First-principles data

Mg4Pt5Al [P4/mmm] was studied in DFT-r2SCAN, where its lattice constant a equals 2.940 Å and its lattice constant c equals 17.66 Å.

Zirconium-site palladium in Ruddlesden-Popper Ba2ZrO4 (1 in 5) was studied in DFT-r2SCAN, where its lattice constant a equals 4.154 Å, its lattice constant c equals 13.46 Å, its mean distance from the doped site to its 6 nearest neighbours equals 2.038 Å and its change in volume per atom equals -2.103 %.

Within DFT-r2SCAN, MgZn5O6 [Pm] is found to have a lattice constant a of 5.569 Å, a lattice constant b of 3.226 Å and a lattice constant c of 7.882 Å.

Within DFT-r2SCAN, tantalum-site molybdenum (site 3 of 3) in VTa3NbC5 [R3m] (16.7% Mo) is found to have a lattice constant a of 3.119 Å, a lattice constant c of 37.94 Å, a mean distance from the doped site to its 6 nearest neighbours of 2.207 Å and a change in volume per atom of -0.692 %.

Within DFT-r2SCAN, copper-site gold in CuO [P4_2/mmc] (1 in 16) is found to have a lattice constant a of 2.921 Å, a lattice constant c of 5.145 Å, a mean distance from the doped site to its 4 nearest neighbours of 2.064 Å and a change in volume per atom of 2.243 %.

Cobalt-site gallium in L21 Co2FeAl (1 in 16) was studied in DFT-r2SCAN, where its lattice constant a equals 5.692 Å, its mean distance from the doped site to its 8 nearest neighbours equals 2.531 Å and its change in volume per atom equals 1.780 %.

ZrSn2SSe5 [Cm] was studied in r2SCAN+D3(BJ), where its lattice constant a equals 13.97 Å, its lattice constant b equals 3.793 Å, its lattice constant c equals 9.122 Å and its β of the conventional cell equals 105.7 °.

Within DFT-r2SCAN, Zn substituting for W in monoclinic wolframite-type CuWO4 [P2/c] (1 in 4) (remark: not the ground state) is found to have a lattice constant a of 4.521 Å, a lattice constant b of 5.397 Å, a lattice constant c of 5.185 Å, a mean distance from the doped site to its 6 nearest neighbours of 2.135 Å and a change in volume per atom of -3.439 %.

Within DFT-r2SCAN, molybdenum-site manganese (next to 8 Ta) in Ta5Mo4 [P-3m1] (1 in 16) is found to have a lattice constant a of 4.547 Å, a lattice constant c of 8.373 Å, a mean distance from the doped site to its 8 nearest neighbours of 2.731 Å and a change in volume per atom of -0.806 %.

ordered Zr0.8Ti0.2In [P4/mmm] was studied in DFT-r2SCAN, where its lattice constant a equals 3.113 Å, its lattice constant c equals 22.01 Å, its density equals 7.683 g/cm³, its mean distance to the nearest neighbour equals 3.078 Å and its shortest distance between two atoms equals 2.995 Å.

Within DFT-PBEsol, CuZn2GaSe4 [R3m] is found to have a lattice constant a of 3.986 Å and a lattice constant c of 38.77 Å.

Rubidium-site barium in Rb2NiF5 [P4/mmm] (1 in 8) was studied in DFT-r2SCAN, where its lattice constant a equals 5.955 Å, its lattice constant c equals 4.003 Å, its mean distance from the doped site to its 10 nearest neighbours equals 2.793 Å and its change in volume per atom equals -1.477 %.

Within rVV10, MnTe2 [Cmcm] is found to have a lattice constant a of 3.905 Å, a lattice constant b of 6.555 Å and a lattice constant c of 12.50 Å.

Within DFT-HSE06, niobium-site scandium in cation-ordered rock-salt Li3NbO4 (1 in 4) is found to have a lattice constant a of 8.430 Å, a mean distance from the doped site to its 3 nearest neighbours of 2.054 Å and a change in volume per atom of 1.488 %.

Within DFT-r2SCAN, Hg2GeSiAs4 [I-4] is found to have a lattice constant a of 5.955 Å and a lattice constant c of 11.19 Å.

BeAl2Te4 [I-4] was studied in DFT-r2SCAN, where its lattice constant a equals 5.883 Å and its lattice constant c equals 11.81 Å.

Silicon-site magnesium in CdI2-type SiS2 [P-3m1] (6.25% Mg) was studied in r2SCAN+rVV10, where its lattice constant a equals 3.288 Å, its lattice constant c equals 5.930 Å, its mean distance from the doped site to its 6 nearest neighbours equals 2.496 Å and its change in volume per atom equals 1.060 %.

Within DFT-r2SCAN, Rb2CdSbH [P21/m] is found to have a lattice constant a of 7.576 Å, a lattice constant b of 4.767 Å, a lattice constant c of 10.15 Å, a density of 3.886 g/cm³, a mean distance to the nearest neighbour of 2.563 Å and a β of the conventional cell of 108.8 °.

Potassium-site sodium in KNbO3 [P4mm] (1 in 8) was studied in DFT-PBEsol, where its lattice constant a equals 3.963 Å, its lattice constant c equals 4.062 Å, its mean distance from the doped site to its 12 nearest neighbours equals 2.821 Å and its change in volume per atom equals -0.438 %.

Gallium-site manganese (3-fold site) in FeGa3 [P4_2/mnm] (1 in 24) was studied in DFT-r2SCAN (remark: doubtful), where its lattice constant a equals 6.188 Å, its lattice constant c equals 6.554 Å, its mean distance from the doped site to its 3 nearest neighbours equals 2.511 Å and its change in volume per atom equals 0.985 %.

Within DFT-r2SCAN, Nb2Pd9Bi [P4/mmm] is found to have a lattice constant a of 3.976 Å and a lattice constant c of 12.19 Å.

Within r2SCAN+D3(BJ), sulfur-site chlorine (site 4 of 5) in ordered W0.75Mo0.25S1.25Te0.75 [Pm] (1 in 10) is found to have a lattice constant a of 5.702 Å, a lattice constant b of 3.300 Å, a lattice constant c of 13.12 Å, a mean distance from the doped site to its 3 nearest neighbours of 2.464 Å and a change in volume per atom of -0.393 %.

YSc2InN [P4/mmm] was studied in DFT-r2SCAN, where its lattice constant a equals 4.503 Å and its lattice constant c equals 4.749 Å.

Within DFT-r2SCAN, zirconium-site molybdenum in ZrPdAg [P4/nmm] (1 in 8) is found to have a lattice constant a of 3.367 Å, a lattice constant c of 9.470 Å, a mean distance from the doped site to its 14 nearest neighbours of 3.060 Å and a change in volume per atom of -1.857 %.

Within DFT-r2SCAN, cobalt-site tin (12-fold site) in gamma′-Co4N (1 in 32) is found to have a lattice constant a of 3.721 Å, a mean distance from the doped site to its 12 nearest neighbours of 2.681 Å and a change in volume per atom of 1.252 %.

In the lab, LaH3 (cubic, Fm-3m) shows a density of 5.36 g/cm³ (298 K). Within DFT-HSE06, LaH3 [P6_3/mmc] is found to have a lattice constant a of 3.976 Å, a lattice constant c of 7.145 Å, a density of 4.818 g/cm³, a mean distance to the nearest neighbour of 2.253 Å and a mean distance from H to its 9 nearest neighbours of 2.498 Å.

Silicon-site gallium in La3CuSiS7 [P6_3] (1 in 4) was studied in DFT-r2SCAN, where its lattice constant a equals 10.33 Å, its lattice constant c equals 5.888 Å, its mean distance from the doped site to its 4 nearest neighbours equals 2.267 Å and its change in volume per atom equals 0.144 %.

Carbon-site nitrogen in ordered Sc2CS0.5Se0.5 [P-6m2] (1 in 8) was studied in DFT-r2SCAN, where its lattice constant a equals 3.468 Å, its lattice constant c equals 12.07 Å, its mean distance from the doped site to its 6 nearest neighbours equals 2.344 Å and its change in volume per atom equals -0.872 %.

In the lab, W2C (Pbcn) shows a = 4.719, b = 6.017, c = 5.181 Å (single crystal, single-crystal X-ray diffraction, on the paper's own axes). Within DFT-r2SCAN, W2C [Pbcn] is found to have a lattice constant a of 4.716 Å, a lattice constant b of 6.081 Å and a lattice constant c of 5.206 Å.

CoNi7 [Fm-3m] was studied in DFT-r2SCAN, where its lattice constant a equals 6.969 Å.

Cd substituting for Mn in Li2MnBr5 [Cm] (1 in 4) was studied in DFT-HSE06, where its lattice constant a equals 10.69 Å, its lattice constant b equals 8.891 Å, its lattice constant c equals 6.108 Å, its mean distance from the doped site to its 5 nearest neighbours equals 2.720 Å and its change in volume per atom equals 1.663 %.

Within DFT-PBEsol, RuCo3Cu [R3m] is found to have a lattice constant a of 2.533 Å, a lattice constant c of 30.66 Å, a density of 9.986 g/cm³, a mean distance to the nearest neighbour of 2.466 Å and a shortest distance between two atoms of 2.414 Å.